{"compound": "tin monoxide (SnO)", "space_group": "Cmce, no. 64", "system": "under 6 GPa", "method": "rev-vdW-DF2", "volume [Å³ per atom]": 15, "observed": "SnO (P4/nmm) at ambient pressure: volume = 18.13 Å³/atom (296 K, diffraction)"}
{"compound": "CoNi3Ag4", "space_group": "R3m", "method": "PBEsol", "volume [Å³ per atom]": 14}
{"compound": "perovskite ScVO3", "system": "under uniaxial strain of +0.5% in the [010] direction", "method": "HSE06", "volume [Å³ per atom]": 10}
{"compound": "AuCuO", "space_group": "P21/m, no. 11", "system": "biaxially strained by +0.5% in the (100) plane", "method": "r²SCAN", "volume [Å³ per atom]": 15}
{"compound": "PbZrO3", "space_group": "Pbam", "system": "+3% biaxial strain in the (001) plane", "method": "HSE06", "volume [Å³ per atom]": 15, "observed": "unstrained PbZrO3 (Pbam): volume = 14.27 Å³/atom (100 K, diffraction)"}
{"compound": "Zr3VAu2", "space_group": "Cm", "method": "r²SCAN", "volume [Å³ per atom]": 19}
{"compound": "BaGaCuS3", "space_group": "Cmcm", "method": "PET-MAD-S 1.6 (machine-learned potential)", "volume [Å³ per atom]": 21}
{"compound": "ZrV2N", "space_group": "P4/nmm", "method": "vdW-DF-cx", "volume [Å³ per atom]": 13}
{"compound": "ZrNiSi3", "space_group": "Cmmm, no. 65", "method": "r²SCAN", "volume [Å³ per atom]": 15}
{"compound": "TiSn2NbSe8", "space_group": "P3m1, no. 156", "system": "biaxially strained by -2% in the (0001) plane", "method": "r²SCAN+D3(BJ)", "volume [Å³ per atom]": 23}
{"compound": "IrRh6In", "space_group": "P4/mmm, no. 123", "system": "under uniaxial strain of +3% in the [001] direction", "method": "PET-OMAD-S (machine-learned potential)", "volume [Å³ per atom]": 14}
{"compound": "In5Ga2BN8", "space_group": "P3m1, no. 156", "method": "r²SCAN", "volume [Å³ per atom]": 13}
{"compound": "Hf2ZrNiSi4", "space_group": "Pmm2, no. 25", "method": "r²SCAN", "volume [Å³ per atom]": 16}
{"compound": "B5P2BiSb2", "space_group": "R3m, no. 160", "method": "SevenNet-0 (machine-learned potential)", "volume [Å³ per atom]": 16}
{"compound": "InSe", "space_group": "P63mc", "method": "rVV10", "volume [Å³ per atom]": 31}
{"compound": "VHfTaO6", "space_group": "P42nm, no. 102", "method": "SevenNet-l3i5 (machine-learned potential)", "volume [Å³ per atom]": 12}